DFT (PBEsol) predicts that rhombohedral NaAuC2N2 [R-3] (biaxial ε_∥ = -0.5%, (0001) plane) has an electron band mass of 0.19 m_e.
As measured, InTe (P63/mmc) has a band gap of 1.8 eV (film, 2 layers, scanning tunnelling spectroscopy). HSE06@PBE gives hexagonal indium monotelluride [P63/mmc] ([11-20] axis strained uniaxially by +0.8%) a computed min. direct gap of 0.778 eV.
r2SCAN meta-GGA predicts that Hg2ZnTe3 [C2] (-1% biaxial strain in the (100) plane) has an average volume per atom of 30.5 Å³/atom.
LAK predicts that GaAlSb2 [R3m] has an average volume per atom of 30.8 Å³/atom.
DFT (PBE) predicts that L12 Pt3In [Pm-3m] has a min. optical phonon freq. at Γ (imag. as negative) of 94.04 cm-1.
r2SCAN+rVV10 predicts that trigonal Ge2Ga2Te5 [P-3m1] (biaxial ε_∥ = -2.4%, (0001) plane) has an average volume per atom of 26.1 Å³/atom.
DFT (PBEsol) predicts that trigonal CdHgSTe [P3m1] (biaxial ε_∥ = +1%, (0001) plane) has an average volume per atom of 30.0 Å³/atom.
PET-OMAD-S (machine-learned potential) predicts that trigonal CsCu3S2 [P-3m1] has an E_form of -0.51 eV/atom.